We ran HISS on copper incorporated on the palladium sublattice (CuPd) (site 1 of 4) in Pt3Pd7 (P-1, No. 2) (1-in-21 replacement) and found that its mean density of states in a window of roughly ±0.4 eV centred on E_F is 0.944 states/eV per atom. We ran PET-OMat-S (machine-learned potential) on V substituting for Si in Cu2HgSiS2Se2 (C2) (1 in 4) and found that its substitution energy E_sub is -0.2 eV. We ran PBEsol+U+SOC on EuAgCuGe2 (F222) and found that its mean density of states in a window of roughly ±0.4 eV centred on E_F is 0.410 states/eV per atom, its largest single-site spin moment (m_max) is 6.661 μ_B and its maximum magnitude of the site-projected orbital moment is 0.071 μ_B. As measured, bulk GeS (Pnma) has a smallest direct gap of 1.6 eV (single crystal, room-temperature absorption). When an ultrathin sheet of orthorhombic GeS (Pnma, No. 62) (layer count 4) is calculated with PBE0@PBE, the calculated E_g^dir is 2.475 eV.